Computed values

Task: estimate the GGA-PBEsol result for TiCoGe in Pnma.
Answer: density of states within about 0.4 eV of the Fermi level 0.771 states/eV per atom

Q: What does GW (G0W0 from PBEsol) give for Heusler TiRu₂Al in Fm3̄m?
A: The density of states within about 0.2 eV of the Fermi level is 0.900 states/eV per atom and the mean Fermi velocity is 3.347 10⁵ m/s.

Q: What does r2SCAN meta-GGA give for BaAg2As2 in I4/mmm (+1.6% uniaxial strain along [001])?
A: The volume is 23.6 Å³ per atom.
As measured, unstrained BaAg2As2 (I4/mmm) has a volume of 23.02 Å³/atom (295 K, diffraction).

Task: estimate the r2SCAN meta-GGA result for Hf₃GeO in Cmcm (-1.2% uniaxial deformation along [100]).
Answer: reflectance at 589 nm 49.21 %, refractive index at 589 nm 3.136, extinction coefficient at 589 nm 2.755, refractive index at 193 nm 1.867 and extinction coefficient at 193 nm 1.839

Task: estimate the TASK result for MgSn₂Cl₆ in C2/m.
Answer: hole mass (harmonic mean over directions) 2.016 m_e

Q: What does HSEsol give for MnFe₂SiGe in P2/m?
A: The calculated band gap is 0.00 eV.

Q: What does r2SCAN meta-GGA give for In₅GaAlSb₇ in R3m?
A: The density is 6.716 g/cm³, the mean distance to the nearest neighbour is 2.965 Å, the lattice constant a is 4.252 Å, the lattice constant c is 72.16 Å and the mean distance from the Sb site to its 6 nearest neighbours is 2.999 Å.

Task: estimate the SevenNet-0 (machine-learned potential) result for YbPd₅Al₂ in I4/mmm.
Answer: elastic constant C44 40.96 GPa, Poisson's ratio (Hill average) 0.389, longitudinal speed of sound in a polycrystal 4.115 km/s, transverse speed of sound in a polycrystal 1.756 km/s and elastic Debye temperature 234.6 K

Task: estimate the mBEEF result for Y₂CoNi₄Si₃ in P4̄m2.
Answer: density of states within about 0.2 eV of the Fermi level 0.613 states/eV per atom, spin polarisation near the Fermi level -2.72 % and largest spin moment on one atom 1.848 μB

Task: estimate the GGA-PBEsol result for Ta3PdIr2 in P4/mmm.
Answer: formation energy -0.50 eV per atom

Task: estimate the HSE06 hybrid DFT result for V₃Se₂Te₄ in P6̄m2.
Answer: largest spin moment on one atom 1.473 μB

Q: What does PBEsol+SOC give for MoCo₃Si₂ in P4/mmm (using the MoRu₃Si₂ cell parameters)?
A: The net magnetic moment is 0.36 μB per atom.

Task: estimate the PET-MAD-S 1.6 (machine-learned potential) result for NaInPH in P6₃mc (remark: without LO-TO splitting).
Answer: highest zone-center phonon frequency 1496 cm⁻¹

Task: estimate the GGA-PBEsol result for Ga5P2AsSb2 in I-4m2.
Answer: calculated band gap 0.26 eV

Task: estimate the GGA-PBEsol result for WPO₄F in C2/c (-1% (001) biaxial strain).
Answer: volume 13.2 Å³ per atom

Q: What does PBEsol+DMFT give for MnAl₄ in I4/m?
A: The largest lasting moment of a d shell in the paramagnet is 1.442 μB, the largest instantaneous moment of a d shell is 2.315 μB and the mass enhancement of the quasiparticles is 2.977.